Computed values

compound	space group	system	method	result	experiment
VMoF8	P-1	-	r2SCAN+U+rVV10	density 3.95 g/cm³; energy above competing phases 38 meV/atom	-
BiNbO4	P-1	-	hybrid DFT (HSE06)	calculated least direct gap 3.85 eV; calculated band gap with spin-orbit coupling 3.68 eV	band gap = 3.36 eV (powder, diffuse reflectance)
CaPdF4	I4/mcm	(100) surface	DFT (r2SCAN)	surface energy 0.48 J/m2	-
K4Si2(OH)F11	#19	-	DFT (r2SCAN)	net moment 0.00 μB/atom	-
Y2Cu3As4	#129	-	r2SCAN+rVV10	energy of formation -0.84 eV/atom	-
RbNbO3	P-1	-	hybrid DFT (HSE06)	calculated least direct gap 5.07 eV	-
YVI5	#2	-	r2SCAN+U+rVV10	density 4.85 g/cm³; energy above competing phases 23 meV/atom	-
Nb2Mn	I4/mmm	-	DFT (r2SCAN)	energy of formation 0.06 eV/atom	-
CuSn2O3	#11	-	r2SCAN+rVV10	energy of formation -1.39 eV/atom	-
FePtSi	Pnma	-	DFT (r2SCAN)	energy of formation -0.42 eV/atom	-
Y6Fe3Ni	#8	-	DFT (r2SCAN)	largest atomic moment 2.66 μB; magnetisation 0.00 T; size of the spin polarisation at Fermi level 0.00 %; lead of parallel spins over the best other order -25 meV per magnetic atom	-
Ba3Nb2Mo2O12	#15	-	DFT (r2SCAN)	largest atomic moment 0.78 μB; magnetisation 0.00 T; lead of parallel spins over the best other order -80 meV per magnetic atom	-
MnFe2IrO6	P-1	-	r2SCAN+U	density 6.88 g/cm³; energy above competing phases 97 meV/atom	-
Zn2MnO3	#8	(910) face	r2SCAN+U	surface energy 1.12 J/m2	-
LaCoSi	#129	-	DFT (r2SCAN)	density 6.19 g/cm³; energy above competing phases -69 meV/atom; cohesive energy 5.08 eV/atom; states at Fermi level 0.30 per eV per atom	-
P2O5	C2	-	DFT (r2SCAN)	energy of formation -2.08 eV/atom	P2O5 (M form, R3c): formation enthalpy = -360 kcal/mol (291 K, from white P, combustion calorimetry)
KTaO3	Pm-3m	-	DFT (PBEsol)	density 7.03 g/cm³; energy above competing phases -79 meV/atom	density = 7.012 g/cm³ (cubic perovskite)
BiSeO2	Cm	-	r2SCAN+rVV10	energy of formation -1.00 eV/atom	-
half-Heusler YNiBi	-	-	DFT (r2SCAN)	energy of formation -0.76 eV/atom	-
MoPdAg2	#11	-	DFT (r2SCAN)	net moment 0.00 μB/atom	-
NaFePd6	#225	(111) face	DFT (r2SCAN)	surface energy 1.25 J/m2	-
CrTiO4	#109	-	r2SCAN+U	shear modulus 115 GPa; Young's modulus 297 GPa	-
ThMnSiN	#129	-	DFT (r2SCAN)	shear modulus 54 GPa; Young's modulus 134 GPa	-
BaAs2O6	#146	-	DFT (r2SCAN)	density 5.28 g/cm³; energy above competing phases 154 meV/atom; cohesive energy 4.49 eV/atom	-